With GGA-PBEsol, we obtain for Sn$_{3}$Zr$_{6}$HfB$_{8}$ (space group P$\bar{6}$m2, hexagonal) an E$_{f}$ of -0.92 eV atom⁻¹.
With r2SCAN+D4, we obtain for 2H-WSe$_{2}$ an E$_{f}$ of -0.62 eV atom⁻¹. Experimentally, it has a formation enthalpy of -185.3 kJ/mol (298 K).
Calculations on MgN$_{2}$H$_{4}$ (space group Ibam, orthorhombic) with r2SCAN+D3 yield an E$_{f}$ of -0.57 eV atom⁻¹.
Calculations on Be$_{2}$Na$_{2}$AsP (space group Pmmn, orthorhombic) with r²SCAN yield an E$_{f}$ of -0.56 eV atom⁻¹.
With r²SCAN, we obtain for BeOs$_{5}$W$_{2}$B$_{2}$ (space group P4/mbm, tetragonal) an E$_{f}$ of -0.20 eV atom⁻¹.
With PBE0, we obtain for ilmenite-type TaLiO$_{3}$ (space group R$\bar{3}$, rhombohedral) an E$_{f}$ of -2.77 eV atom⁻¹. Measurements on TaLiO3 (rhombohedral, R3c) find a formation enthalpy of -1416 kJ/mol (powder, 298 K, oxide melt solution calorimetry with thermochemical cycle).
Calculations on K2S2O6 (space group P321) with r²SCAN yield an E$_{f}$ of -1.78 eV atom⁻¹. Measurements on K2S2O6 (P321) find a formation enthalpy of -413.6 kcal/mol (298 K).
Calculations on CsZnPO4 (space group Pnma) with r²SCAN yield an E$_{f}$ of -2.30 eV atom⁻¹.
Calculations on MoSc$_{2}$N$_{4}$ (space group Fd$\bar{3}$m, cubic) with r²SCAN yield an E$_{f}$ of -1.32 eV atom⁻¹.
With r²SCAN, we obtain for ZnRaPF (space group P4/nmm, tetragonal) an E$_{f}$ of -2.02 eV atom⁻¹.
Calculations on KZn(SO4)Cl (space group P21) with r²SCAN yield an E$_{f}$ of -1.77 eV atom⁻¹.
Calculations on TiO(C2O4) (space group Imm2) with r2SCAN+rVV10 yield an E$_{f}$ of -1.86 eV atom⁻¹.
With r²SCAN, we obtain for CdHgRh (space group P4/mmm, tetragonal) an E$_{f}$ of -0.13 eV atom⁻¹.
Calculations on CuPdLi (space group Cmmm, orthorhombic) with r²SCAN yield an E$_{f}$ of -0.25 eV atom⁻¹.
Calculations on BiIn$_{3}$Li (space group R3m, rhombohedral) with r2SCAN+rVV10 yield an E$_{f}$ of -0.11 eV atom⁻¹.
With HSE, we obtain for In$_{2}$AsSeBr (space group P3m1, trigonal) an E$_{f}$ of -0.55 eV atom⁻¹.
With r²SCAN, we obtain for PbTl$_{4}$Mg$_{4}$Na (space group P4/m, tetragonal) an E$_{f}$ of -0.08 eV atom⁻¹.
With r²SCAN, we obtain for WH2 (space group P63mc) an E$_{f}$ of 0.29 eV atom⁻¹.
With rev-vdW-DF2, we obtain for ordered Sn$_{0.5}$Ge$_{0.5}$F$_{2}$ (space group C2, monoclinic) an E$_{f}$ of -2.26 eV atom⁻¹.
With r2SCAN+rVV10, we obtain for CaInCl4 (space group C2/m) an E$_{f}$ of -1.98 eV atom⁻¹.
Calculations on NaSbO$_{2}$ (space group C2/c, monoclinic) with r²SCAN yield an E$_{f}$ of -1.61 eV atom⁻¹.
With HSE, we obtain for SbPO$_{4}$ (space group Cm, monoclinic) an E$_{f}$ of -1.93 eV atom⁻¹.
Calculations on Sn$_{12}$As$_{2}$P$_{7}$ (space group P$\bar{3}$m1, trigonal) with r²SCAN yield an E$_{f}$ of 0.00 eV atom⁻¹.
With r²SCAN, we obtain for Cu$_{4}$KAs$_{2}$ (space group R$\bar{3}$m, rhombohedral) an E$_{f}$ of -0.23 eV atom⁻¹.